barium nickel tantalate (Ba3NiTa2O9) (P-3m1) by PBE0 (remark: of the electrons alone, at long wavelengths) => refractive index 2.07, birefringence 0.0142
calcite calcium carbonate by HSE06+D3 (remark: of the electrons alone, at long wavelengths) => refractive index 1.60, birefringence 0.163 [expt.: refractive index = 1.601 (calcite, single crystal, at 589 nm, mean of principal indices), size of the birefringence = 0.17 (calcite, visible)]
w-aluminium nitride, at the r²SCAN equilibrium geometry by r²SCAN with independent particles and HSE06's gap, at long wavelengths => refractive index 1.99, birefringence 0.0367 [expt.: refractive index = 2.25 (wurtzite, at 400 nm)]
tetragonal strontium tungsten oxide, at the r²SCAN equilibrium geometry by r²SCAN with independent particles and HSE06's gap, at 589 nm => refractive index 1.94, birefringence 0.0322 [expt.: refractive index = 1.8618 (at 589 nm, in the basal plane)]
Pb5(PO4)3Cl (P63/m) by HSE06 (remark: of the electrons alone, at long wavelengths) => refractive index 1.96, birefringence 0.00581 [expt.: refractive index = 2.05 (pyromorphite, single crystal, at 589 nm), size of the birefringence = 0.008 (pyromorphite, single crystal, at 589 nm)]
terbium manganite (TbMnO3) (Pnma) by PBE0 (remark: of the electrons alone, at long wavelengths) => refractive index 2.18, birefringence 0.0854
Ba1 Nd2 O5 Zn1 (I4/mcm) by r²SCAN0 (remark: of the electrons alone, at long wavelengths) => refractive index 1.99, birefringence 0.0170
cadmium monoantimonide (CdSb) (Pbca) by r2SCAN (remark: of the electrons alone, at long wavelengths) => refractive index 4.55, birefringence 0.187 [expt.: refractive index = 4.46 (single crystal, along b, polarised mid-infrared interference fringes)]
2H-molybdenum(IV) selenide (P63/mmc) by revPBE+D3 (remark: of the electrons alone, at long wavelengths) => refractive index 3.89, birefringence 0.962 [expt.: refractive index = 3.26 (2H, at 400 nm, Kramers-Kronig reflectivity), size of the birefringence = 1.44 (layered, uniaxial, at 1550 nm, optically negative, spectroscopic ellipsometry)]
B2 Ba1 Cu1 O5 (C2) by PBEsol (remark: of the electrons alone, at long wavelengths) => refractive index 2.04, birefringence 0.552
rock salt rubidium chloride (Fm-3m), r2SCAN+rVV10 optimized structure by r²SCAN+rVV10 with independent particles and G0W0's gap, at 589 nm => refractive index 1.49, birefringence 0.000 [expt.: refractive index = 1.4936 (cubic, at 589 nm)]
zinc-blende CdTe (F-43m), on the r2SCAN+rVV10 structure by PBEsol (remark: on the structure from r²SCAN+rVV10, of the electrons alone, at long wavelengths) => refractive index 3.02, birefringence 0.000 [expt.: refractive index = 2.74 (at 1550 nm)]
perovskite BaZrS3 (Pnma) by LDA (remark: of the electrons alone, at long wavelengths) => refractive index 3.25, birefringence 0.0509
cadmium thiochromite thiospinel by PBE (remark: of the electrons alone, at long wavelengths) => refractive index 3.19, birefringence 0.000 [expt.: refractive index = 3.57 (spinel, at 633 nm, 298 K, ellipsometry)]
B1 potassium fluoride by PBE+D3 (remark: of the electrons alone, at long wavelengths) => refractive index 1.41, birefringence 0.000 [expt.: refractive index = 1.357 (n infinity, electronic long-wavelength limit)]
6H-perovskite Ba3MgSb2O9 by RPBE (remark: of the electrons alone, at long wavelengths) => refractive index 1.99, birefringence 0.0459
Ba4 Na1 O12 Sb3 (Im-3m) by RPBE (remark: of the electrons alone, at long wavelengths) => refractive index 2.10, birefringence 0.000
β-cadmium diphosphide (P43212), at the r²SCAN equilibrium geometry by r²SCAN with independent particles and HSE06's gap, at 589 nm => refractive index 3.29, birefringence 0.0977 [expt.: refractive index = 3.281 (single crystal, at 632.8 nm, along c, 293 K)]
sodium iodide (NaI) (Fm-3m), r2SCAN+rVV10 optimized structure by r²SCAN with spin-orbit coupling, by independent particles and with the shift to HSE06's gap, at 589 nm => refractive index 1.90, birefringence 0.000 [expt.: refractive index = 1.85 (single crystal)]
scheelite-type barium molybdate(VI) by RPBE (remark: of the electrons alone, at long wavelengths) => refractive index 1.82, birefringence 0.0154
monoclinic aluminium molybdate by r2SCAN (remark: of the electrons alone, at long wavelengths) => refractive index 1.75, birefringence 0.0213
dolomite CaMg(CO3)2 (R-3) by r²SCAN+D3 (remark: of the electrons alone, at long wavelengths) => refractive index 1.63, birefringence 0.172 [expt.: refractive index = 1.64 (dolomite, orientation-averaged, visible, relative to air), size of the birefringence = 0.179 (dolomite, single crystal, at 589 nm, maximum birefringence)]
C (Fd-3m), on the r2SCAN structure by r²SCAN with independent particles and HSE06's gap, at 589 nm => refractive index 2.33, birefringence 0.000 [expt.: refractive index = 2.417 (diamond, visible light); C (graphite, P63/mmc): size of the birefringence = 0.5 (single crystal)]
erbium ferrite orthoferrite by HSE06 (remark: of the electrons alone, at long wavelengths) => refractive index 2.22, birefringence 0.0550
orthorhombic lead hafnium oxide (Pbam), r2SCAN+rVV10 optimized structure by r2SCAN (remark: of the electrons alone, at long wavelengths) => refractive index 2.36, birefringence 0.0398
Ba5 O15 Ta4 (P-3m1) by HSE06+D3 (remark: of the electrons alone, at long wavelengths) => refractive index 2.06, birefringence 0.100
zircon-type yttrium vanadate by PBE (remark: of the electrons alone, at long wavelengths) => refractive index 2.05, birefringence 0.210 [expt.: refractive index = 1.98 (zircon type, at 589 nm, synthetic), size of the birefringence = 0.2268 (single crystal, at 589 nm, positive uniaxial)]
corundum-type Mg4Ta2O9 by revPBE+D3 (remark: of the electrons alone, at long wavelengths) => refractive index 1.95, birefringence 0.0213
magnesium metaniobate (MgNb2O6) (Pbcn) by r²SCAN+D3 (remark: of the electrons alone, at long wavelengths) => refractive index 2.14, birefringence 0.201
zinc blende gallium(III) antimonide by HSE06 (remark: of the electrons alone, at long wavelengths) => refractive index 3.75, birefringence 0.000 [expt.: refractive index = 3.8 (at 2200 nm)]
cubic barium difluoride (Fm-3m) by PBE+D3 (remark: of the electrons alone, at long wavelengths) => refractive index 1.54, birefringence 0.000 [expt.: refractive index = 1.4651 (at 2000 nm, 295 K, minimum-deviation prism refractometer)]
ZnMoO4 (P-1) by r²SCANh (remark: of the electrons alone, at long wavelengths) => refractive index 1.84, birefringence 0.0561